Task: estimate the r²SCAN result for MgV4O5 (space group I4/mmm).
Answer: magnetic moment 0.00 Bohr magnetons per atom

Q: What does r²SCAN give for Lu2Fe3Ga (space group P63/mmc)?
A: The computed band-gap energy is 0.00 eV.

Q: What does PBE give for double perovskite Sr2NiIrO6 (space group P21/c)?
A: The calculated density is 6.99 g/cm^3, the E_hull (compound itself excluded from the hull) is 13 meV atom⁻¹ and the E_coh per atom is 5.04 eV per atom.

Q: What does r²SCAN give for TaMo2N2 (space group P63/mmc)?
A: The calculated density is 11.54 g/cm^3, the E_coh per atom is 6.48 eV per atom and the DOS at the Fermi level is 0.44 per eV per atom.

Task: estimate the r²SCAN result for LaBC5 (space group C2221).
Answer: magnetic moment 0.00 Bohr magnetons per atom

Task: estimate the r²SCAN result for SrSc2Pt3 (space group P6/mmm).
Answer: calculated density 10.07 g/cm^3, E_hull (compound itself excluded from the hull) 169 meV atom⁻¹, E_coh per atom 5.49 eV per atom and DOS at the Fermi level 0.57 per eV per atom

Task: estimate the PBEsol+DMFT at 600 K result for Ba2CoTaO6 (space group I4/mmm) (double counting: following, kelvin: 600).
Answer: proportion of states on the magnetic ions at the poorer edge of the DMFT band gap, defined as 0 if the gap is absent or set by a broad band 40 %

Q: What does r²SCAN give for CsNbMoO6 (space group Ima2)?
A: The magnetic moment is 0.00 Bohr magnetons per atom.

Task: estimate the r²SCAN result for MgCN2 (space group I-42d).
Answer: E_form -0.66 eV per atom
In the lab, MgCN2 (R-3m) shows a formation enthalpy of -61 kcal/mol (298 K).

Task: estimate the r²SCAN result for CuInSe2 (space group Pna21).
Answer: E_form -0.55 eV per atom
In experiments on CuInSe2 (I-42d), the formation enthalpy is -200 kJ/mol, or -0.52 eV/atom.

Task: estimate the r²SCAN result for SrThO3 (space group Pnma).
Answer: E_form -3.63 eV per atom

Task: estimate the r²SCAN+rVV10 result for HgO (space group R-3c).
Answer: V/N 18.4 Å³ per atom
Experimentally, HgO (Imm2) has a volume of 16.13 Å³/atom (diffraction).

Task: estimate the r²SCAN result for WPt (space group P4/mmm).
Answer: magnetic moment 0.00 Bohr magnetons per atom

Q: What does PBEsol+DMFT at 600 K, paramagnetic give for BeCrCl4 (space group P42/mcm) (double counting: following, kelvin: 600)?
A: The paramagnetic DFT+DMFT gap is 2.0 eV, the largest long-lived local moment along one axis in paramagnetic DMFT is 4.0 μB and the maximum instantaneous local moment along a single axis (DMFT) is 4.03 μB.

Q: What does r²SCAN+rVV10 give for Ba2LaGaS5 (space group Ima2)?
A: The computed band-gap energy is 2.38 eV.

Q: What does PBEsol give for LiBO2 (space group I-42d) (compare: mixture)?
A: The V_PBEsol is 7.15 Å³ per atom and the E_f (PBEsol) is -2.468 eV per atom.
Measurements on LiBO2 (P21/c) find a volume of 9.26 Å³/atom (diffraction) and a formation enthalpy of -246.7 kcal/mol (298 K).

Task: estimate the PBE result for MgZnBe4N4 (space group R-3m).
Answer: computed band-gap energy 1.04 eV

Q: What does r²SCAN give for scotlandite (PbSO3)?
A: The calculated density is 6.47 g/cm^3, the E_hull (compound itself excluded from the hull) is 100 meV atom⁻¹ and the E_coh per atom is 4.25 eV per atom.
When it is measured, the density is 6.37 g/cm³ (scotlandite, monoclinic, directly measured).

Task: estimate the r²SCAN result for GdNiAl2 (space group Cmcm).
Answer: computed band-gap energy 0.00 eV

Q: What does r²SCAN give for NaHgAs (space group P63/mmc)?
A: The E_form is -0.33 eV per atom.

Q: What does PBEsol give for Na3ZnMnO5 (space group P1)?
A: The V/N is 13.8 Å³ per atom.

Q: What does r²SCAN give for In5PbBi4 (space group I-4)?
A: The calculated density is 6.98 g/cm^3, the E_hull (compound itself excluded from the hull) is 46 meV atom⁻¹, the E_coh per atom is 2.42 eV per atom and the DOS at the Fermi level is 0.34 per eV per atom.

Task: estimate the derived from diffusion Monte Carlo on cohesion (with LDA's fixed nodes, against r²SCAN+rVV10) result for Ba2SbI (space group Fm-3m).
Answer: decrease in cohesive energy E_coh with diffusion Monte Carlo (DMC) 0.21 eV per atom

Q: What does r²SCAN give for Na2VO2 (space group P-3m1)?
A: The E_form is -1.84 eV per atom.